Simulation summary

* KNi$_{2}$Se$_{2}$ (space group I4/mmm): LAK density of states within about 0.4 eV of the Fermi level 1.097 states/eV per atom
* Fe$_{2}$AsI (space group P4mm), two-dimensional crystal, 1 layer: rev-vdW-DF2 (remark: doubtful) work function 5.41 eV
* MnNiSe$_{2}$ (space group R3m), two-dimensional crystal, 1 layer: DFT (LDA) theoretical band gap 0.00 eV
* K$_{4}$ZnP$_{2}$ (space group R-3m), neutral Zn vacancy, 28-atom cell, from the pure elements: MACE-MPA-0 (machine-learned potential) formation energy 1.53 eV
* HgZn5S5Te (space group P3m1), neutral S vacancy (site 1 of 5), 36-atom cell: DFT (PBE) mean outward shift of the defect site's first shell of neighbours -0.034 Å, largest shift of a host atom 0.772 Å
* MnP-type IrSi (space group Pnma), (001) facet, 12.5 Å film: DFT (r2SCAN) work function 4.88 eV [experiment: IrSi (Pnma): work function 5.08 eV (photoemission in UHV)]
* AuCu2Sn (space group Amm2), neutral Sn vacancy (site 2 of 2), 32-atom cell: DFT (PBE) density of states within about 0.4 eV of the Fermi level 0.341 states/eV per atom
* CdZn$_{2}$Se$_{3}$ (space group P3m1), Cu substituting for Cd (site 2 of 2), 1 in 6: DFT (r2SCAN) (remark: doubtful: the moment doesn't fit the electron count, so bands are partly filled on this k-mesh) net spin moment of the cell 0.555 μB, largest spin moment on one atom 0.206 μB
* Cr$_{2}$SOBr$_{2}$, two-dimensional crystal: DFT (PBEsol) (remark: doubtful) electron affinity 5.27 eV
* antiperovskite Sr3PbO (space group Pm-3m), F substituting for O, 1 in 7: DFT (PBE) lattice constant a 5.224 Å, mean distance from the doped site to its 6 nearest neighbours 2.721 Å, change in volume per atom 1.206 %
* CdAs (space group Pbca), (010) facet, 11.7 Å film: DFT (PBE) ionization potential 4.59 eV
* NaMnO2 (space group P2/c), neutral O interstitial, 32-atom cell: DFT (PBE) largest shift of a host atom 0.712 Å